{"compound": "Sc2CSe", "space_group": "R-3m", "system": "(11-20) slab, thickness t = 3.5 Å", "method": "CHGNet 0.3.0 (machine-learned potential)", "surface energy σ [J/m²]": 1.1}
{"compound": "TaSiC2", "space_group": "R3m", "system": "(11-20) slab, thickness t = 9.6 Å", "method": "RPBE", "workfunction [eV]": 3.8}
{"compound": "HfVO4", "space_group": "Pmc21", "method": "DFT (PBE)", "mean atomic volume [Å^3/atom]": 18}
{"compound": "NiAs-type chromium monoantimonide", "system": "(10-10) slab, thickness t = 13.7 Å", "method": "DFT (PBEsol)", "workfunction [eV]": 4.8}
{"compound": "CdZnSSe", "space_group": "P3m1", "system": "antimony at the selenium position (next to 1 Cd and 3 Zn), 1 out of 8", "method": "DFT-LDA", "remark": "doubtful: the moment doesn't fit the electron count, so bands are partly filled on this k-mesh", "net spin magnetization integrated over the cell [Bohr magnetons]": 0.559, "maximum local spin moment [Bohr magnetons]": 0.113}
{"compound": "TaMo", "space_group": "Cmmm", "system": "(010) surface, 11.5 Å film", "method": "DFT (PBEsol)", "average nearest-neighbor distance [angstrom]": 2.720, "vertical distance between the film's topmost and bottommost nuclei [angstrom]": 9.242, "minimum distance between any two atoms [angstrom]": 2.698}
{"compound": "NiCu2", "space_group": "Fm-3m", "system": "(311) slab, thickness t = 11.4 Å", "method": "DFT (PBE)", "remark": "doubtful: it includes the strain energy of another functional's geometry", "surface energy σ [J/m²]": 1.5}
{"compound": "In6Al2SbAs7", "space_group": "Amm2", "method": "MACE-MPA-0 (machine-learned potential)", "bulk modulus K [GPa]": 54}
{"compound": "TiTaNbAl9", "space_group": "Fmm2", "system": "Zn substituting for Al (next to 8 Al, 1 Nb, 1 Ta and 2 Ti), 1 in 27", "method": "DFT (PBE)", "substitution energy E_sub [eV]": 0.4}
{"compound": "HfVS4", "space_group": "Pc", "method": "PBEsol+U", "maximum local spin moment [Bohr magnetons]": 1.578}
{"compound": "Mo3TlTe3", "space_group": "P63/m", "system": "(0001) slab, thickness t = 4.6 Å", "method": "DFT (PBE)", "remark": "doubtful", "workfunction [eV]": 4.4}
{"compound": "Ru3Pt", "space_group": "Imm2", "system": "(100) slab, thickness t = 4.1 Å", "method": "MACE-MPA-0 (machine-learned potential)", "surface energy σ [J/m²]": 2.7}
{"compound": "V4Zn5", "space_group": "I4/mmm", "lab value": "a = 8.91, c = 3.224 Å (diffraction)", "method": "DFT (PBEsol)", "length of lattice vector a [angstrom]": 8.707, "c-axis lattice parameter [angstrom]": 3.159}
{"compound": "WMoRu6", "space_group": "P-6m2", "system": "neutral ruthenium vacancy (site 1 of 2), cell size N_atoms = 24", "method": "DFT (PBEsol)", "average outward relaxation of the first-neighbor shell around the defect [angstrom]": -0.012, "greatest distance moved by any host atom [angstrom]": 0.041}
{"compound": "TaNb5S4O4", "space_group": "Pm", "method": "DFT (PBE)", "mean atomic volume [Å^3/atom]": 17}
{"compound": "Fe2CoNi", "space_group": "P4/mmm", "system": "(110) slab, thickness t = 6.1 Å", "method": "MEAM (force field)", "surface energy σ [J/m²]": 2.1}
{"compound": "rock-salt hafnium monocarbide", "space_group": "Fm-3m", "system": "(001) slab, thickness t = 13.9 Å", "method": "r2SCAN meta-GGA", "DOS within ~0.2 eV of E_F [states/eV per atom]": 0.129}
{"compound": "alpha-trilithium nitride", "system": "neutral lithium vacancy (6-fold site), cell size N_atoms = 32", "method": "r2SCAN meta-GGA", "remark": "doubtful", "net spin magnetization integrated over the cell [Bohr magnetons]": 1}
{"compound": "Ga2AsP", "space_group": "Cm", "system": "(010) surface, 5.9 Å film", "method": "MACE-MPA-0+D3(BJ) (machine-learned potential)", "surface energy σ [J/m²]": 0.8}
{"compound": "gamma-cuprous bromide", "lab value": "formation enthalpy = -25.3 kcal/mol, or -0.549 eV/atom (298 K)", "method": "DFT (PBEsol)", "ΔE_f [eV per atom]": -0.3}
{"compound": "TlBiSeTe", "space_group": "R3m", "method": "DFT (PBEsol)", "length of lattice vector a [angstrom]": 4.364, "c-axis lattice parameter [angstrom]": 22.57, "volumetric mass density [g/cm3]": 8.296, "average nearest-neighbor distance [angstrom]": 3.053, "minimum distance between any two atoms [angstrom]": 2.994}
{"compound": "orthorhombic magnesium silicon nitride", "method": "PET-OMAD-S (machine-learned potential)", "ΔE_f [eV per atom]": -1.3}
{"compound": "MnCoB2", "space_group": "Pmc21", "method": "SevenNet-0 (machine-learned potential)", "ΔE_f [eV per atom]": -0.4}
{"compound": "Sn2SiGeC4", "space_group": "P-4m2", "system": "neutral Ge-on-Si antisite, 32-atom cell, from the pure elements", "method": "MACE-MPA-0 (machine-learned potential)", "energy of formation [eV]": 1.2}